Computed values

When triclinic C15H10Se2 (space group P-1, triclinic) is calculated with r²SCAN, the conduction-band effective mass is 3.48 m₀.

When orthorhombic V4CoNi3Si4 (space group Pmm2, orthorhombic) (at a pressure of 8 GPa) is calculated with r²SCAN, the average DOS within approximately ±0.4 eV of the Fermi level is 0.542 states/eV per atom.

When tetragonal BaLaS2Br (space group P4/nmm, tetragonal) is calculated with WC, the average DOS within approximately ±0.2 eV of the Fermi level is 0.199 states/eV per atom.

When hexagonal Cd2WNbN4 (space group P-6m2, hexagonal) (at a pressure of 2.5 GPa) is calculated with r²SCAN, the average DOS within approximately ±0.2 eV of the Fermi level is 0.353 states/eV per atom.

When cubic CaB6 (space group Pm-3m, cubic) is calculated with GGA-PBEsol, the average volume per atom is 10.1 Å^3/atom. In experiments on CaB6 (Pm-3m), the volume is 10.21 Å³/atom (diffraction).

When trigonal Nb2MoS2Se4 (space group P3m1, trigonal) is calculated with HSE06+D3(BJ), the average DOS within approximately ±0.2 eV of the Fermi level is 0.381 states/eV per atom.

When rhombohedral Mg2YAsO6 (space group R3, rhombohedral) (ordered R3 structure with 46% unlike-atom pairs) is calculated with GGA-PBEsol, the computed bandgap energy is 3.61 eV.

We ran LDA on tetragonal TiAg2Al (space group P4/mmm, tetragonal) (same cell size and shape as TiCu2Al) and found that its average DOS within approximately ±0.2 eV of the Fermi level is 0.772 states/eV per atom and its Fermi-surface average of vF is 4.255 10⁵ m/s.

When tetragonal ordered Ta0.5Nb0.5Au4Ag (space group P4/mmm, tetragonal) (under uniaxial strain of -1.5% in the [001] direction) is calculated with r²SCAN, the average DOS within approximately ±0.4 eV of the Fermi level is 0.454 states/eV per atom.

We ran HISS on orthorhombic ZrCrP (space group Pnma, orthorhombic) and found that its average volume per atom is 15.7 Å^3/atom.

When Ta3PdAu2Zn6 (space group Cmmm) is calculated with GGA-PBEsol, the average DOS within approximately ±0.4 eV of the Fermi level is 0.394 states/eV per atom, the modulus of rigidity (Hill average) is 56.88 GPa, the Young's modulus E in the Hill approximation is 152.8 GPa, the isotropic Poisson ratio (VRH) is 0.343, the polycrystalline longitudinal sound velocity is 4.261 km s⁻¹ and the vt (polycrystal) is 2.084 km s⁻¹.

We ran HSE06+D3(BJ) on triclinic C14N2H6SeO (space group P1, triclinic) (remark: doubtful) and found that its conduction-band effective mass is 0.48 m₀.

We ran PBEsol+SOC on MnInAl2 (space group I4/mmm) and found that its net magnetization is 0.48 μ_B/atom.

We ran r²SCAN on cubic YS (space group Fm-3m, cubic) (same cell size and shape as LaS) and found that its average DOS within approximately ±0.2 eV of the Fermi level is 0.572 states/eV per atom, its Fermi-surface average of vF is 7.249 10⁵ m/s, its modulus of rigidity (Hill average) is 24.83 GPa, its Young's modulus E in the Hill approximation is 61.21 GPa, its single-crystal elastic constant C11 is 86.90 GPa and its single-crystal elastic constant C12 is 13.82 GPa. As measured, unstrained YS (Fm-3m) has a Young's modulus of 125.5 GPa (single crystal, isotropic average of ultrasonic single-crystal elastic constants), a C11 of 250 GPa and a C12 of 20 GPa. As measured, unstrained YS (NaCl type, Fm-3m) has a shear modulus of 48.88 GPa (polycrystal).

When wurtzite ZnSe (space group P63mc) (-2.25% uniaxial strain along [1-100], other dimensions held) is calculated with GGA-PBEsol, the conduction-band effective mass is 0.10 m₀. As measured, unstrained ZnSe (F-43m) has an electron mass of 0.13 m_e.

We ran r²SCAN on tetragonal Cs2TeO2F4 (space group I4/mmm, tetragonal) (at a pressure of 3 GPa) (remark: doubtful: two programs disagree under PBEsol) and found that its average volume per atom is 19.1 Å^3/atom.

When orthorhombic CdSnSb2 (space group Pmn21, orthorhombic) is calculated with r²SCAN, the average volume per atom is 35.2 Å^3/atom.

When orthorhombic Ti3Nb3Pt2 (space group Pmm2, orthorhombic) is calculated with r²SCAN, the Debye temperature from elastic constants is 402.6 K.

We ran HSE on tetragonal Ba2BiNbO6 (space group I4/m, tetragonal) and found that its mass per unit volume is 7.154 g cm⁻³, its mean distance to the closest neighbouring atom is 2.178 Å, its cell length a is 6.011 Å, its c-axis length is 8.641 Å and its average of the 6 shortest interatomic distances from the Bi site is 2.336 Å.

We ran r2SCANh on BaHSeBr (space group P63mc) and found that its computed bandgap energy is 4.11 eV.

When tetragonal FeSi5 (space group I4/mcm, tetragonal) is calculated with GGA-PBEsol, the average volume per atom is 12.9 Å^3/atom.

When monoclinic ordered SrMg0.5Cd1.5 (space group Cm, monoclinic) (same cell size and shape as Sr2MgAl3) is calculated with r²SCAN, the average DOS within approximately ±0.2 eV of the Fermi level is 0.661 states/eV per atom, the modulus of rigidity (Hill average) is 14.69 GPa, the Young's modulus E in the Hill approximation is 40.03 GPa, the isotropic Poisson ratio (VRH) is 0.362, the polycrystalline longitudinal sound velocity is 3.509 km s⁻¹ and the vt (polycrystal) is 1.630 km s⁻¹.

When Al4InP2Sb3 (space group Imm2) is calculated with GGA-PBEsol, the average volume per atom is 26.4 Å^3/atom.

We ran GGA-PBEsol on tetragonal NbAg3 (space group P4/nmm, tetragonal) (under uniaxial strain of -1% in the [001] direction) and found that its average volume per atom is 16.7 Å^3/atom.

We ran SCAN+rVV10 on HfTi2SnS8 (space group P3m1) and found that its computed Eg (direct) is 0.788 eV.

We ran optB88-vdW on half-Heusler LiInGe (space group F-43m) and found that its K0 is 40 GPa.

When SrCd3Al2 (space group P6/mmm) is calculated with PBEsol+D3(BJ), the average volume per atom is 21.8 Å^3/atom.

When tetragonal Al5Pt4Mn (space group P4/mmm, tetragonal) is calculated with GGA-PBEsol, the K0 is 187 GPa.

We ran GGA-PBEsol on cubic ThRhAs (space group P-43m, cubic) and found that its reflectivity R(λ = 589 nm) is 52.48 %, its refractive index at 589 nm is 3.185, its imaginary refractive index (589 nm) is 3.049, its refractive index at 193 nm is 1.267 and its imaginary refractive index (193 nm) is 2.260.

When monoclinic Ti5Co2 (space group C2/c, monoclinic) (under uniaxial strain of +2% in the [010] direction) is calculated with r2SCAN+rVV10, the strain energy is 2.289 meV/atom and the uniaxial stress (tension positive) is 2.141 GPa.

When tetragonal La2Ni4ZnTl3 (space group P-4m2, tetragonal) is calculated with GGA-PBEsol, the average DOS within approximately ±0.2 eV of the Fermi level is 0.806 states/eV per atom.

We ran LAK on Yb6O6SeS2 (space group P-31m) (remark: 4f levels left out) and found that its computed Eg (direct) is 3.487 eV.